| Formula | Symmetry | experiment | Functional | Cell volume per atom [A^3/atom] |
|---|---|---|---|---|
| diaspore (AlO<sub>2</sub>H) | Pnma | volume 7.38 Å³/atom (diffraction) | r²SCAN+D3 | 7 |
| alpha-BeH2 | Ibam | volume 8.09 Å³/atom (diffraction) | optB86b-vdW | 8 |
| YbPO4 | I41/amd | volume 11.52 Å³/atom (diffraction) | r2SCAN | 12 |
| haydeeite (Cu<sub>3</sub>MgO<sub>6</sub>H<sub>6</sub>Cl<sub>2</sub>) | - | volume 10.88 Å³/atom (293 K, diffraction) | HSE06+D3 | 10 |
| C40 CrSi<sub>2</sub> | - | volume 12.02 Å³/atom (diffraction) | LAK | 12 |
| B1 CdO | - | volume 12.94 Å³/atom (diffraction) | PBEsol | 13 |
| mixed-valence perovskite CsAuBr3 | - | - | r²SCAN-L | 35 |
| Ag<sub>2</sub>NbS<sub>8</sub>P<sub>2</sub> | Pnma | volume 20.92 Å³/atom (diffraction) | BLYP | 24 |
| YAlO3 | Pnma | YAlO3 (P63/mmc): volume 12.34 Å³/atom (diffraction) | vdW-DF3-opt2 | 10 |
| Nb<sub>2</sub>Tl<sub>4</sub>S<sub>11</sub> | P-1 | volume 25.44 Å³/atom (diffraction) | optB86b-vdW | 25 |
| beta-Ga<sub>2</sub>Se<sub>3</sub> | - | volume 24.56 Å³/atom (diffraction) | vdW-DF2 | 28 |
| B1 BaSe | - | volume 35.94 Å³/atom (diffraction) | revPBE | 38 |
| CsCl-type RhY | - | volume 19.77 Å³/atom (diffraction) | BLYP | 21 |
| CdBiO<sub>2</sub>Cl | P2<sub>1</sub>/m | volume 18.65 Å³/atom (293 K, diffraction) | optB88-vdW | 19 |
| Al<sub>2</sub>Y | Fd-3m | - | MACE-MPA-0 (a learned potential that was trained on PBE), at its own relaxed structure and not DFT's | 20 |
| GaY | Cmcm | volume 23.79 Å³/atom (diffraction) | rVV10 | 24 |
| Sn<sub>4</sub>Ba<sub>8</sub>S<sub>15</sub> | Pca2<sub>1</sub> | - | r²SCAN+D4 | 29 |
| rock-salt LiCl | Fm-3m | volume 17.00 Å³/atom (diffraction) | MACE-MPA-0 (a learned potential that was trained on PBE), at its own relaxed structure and not DFT's | 17 |
| EuKGeS<sub>4</sub> | P2<sub>1</sub> | volume 25.33 Å³/atom (167 K, diffraction) | optB88-vdW | 26 |
| EuB6 | Pm-3m | volume 10.51 Å³/atom (diffraction) | LAK | 10 |
| C14 TiCr2 | P63/mmc | volume 14.05 Å³/atom (diffraction) | vdW-DF3-opt2 | 13 |
| Yb2Ni12P7 | P-6 | volume 12.36 Å³/atom (diffraction) | r²SCAN+rVV10 | 12 |
| InLiS<sub>2</sub> | Pna2<sub>1</sub> | volume 22.43 Å³/atom (diffraction) | revPBE | 24 |
| akermanite MgCa<sub>2</sub>Si<sub>2</sub>O<sub>7</sub> | - | volume 12.81 Å³/atom (300 K, diffraction) | AM05 | 13 |